crystal, space group, method, average volume per atom [Å^3/atom], observed
orthorhombic BaO2Pd, Cmcm, r2SCAN+rVV10, 17.3, -
rhombohedral GaIO3Ti, R-3, DFT (r2SCAN), 21.4, -
rhombohedral I3RhTe6, R-3c, r2SCAN+D4, 34.9, -
BaSn4Ta4O15, Cm, DFT (r2SCAN), 15.6, -
hexagonal MnPdSi, P-62m, DFT (r2SCAN), 14.3, -
Cs2MoO4, Fddd, DFT (r2SCAN), 24.9, Cs2MoO4 (Pnma): volume = 23.15 Å³/atom (diffraction)
trigonal CaCu2Ge2Na, P-3m1, DFT (r2SCAN), 18.3, -
monoclinic ClHHg2O, Cm, DFT (r2SCAN), 21.1, -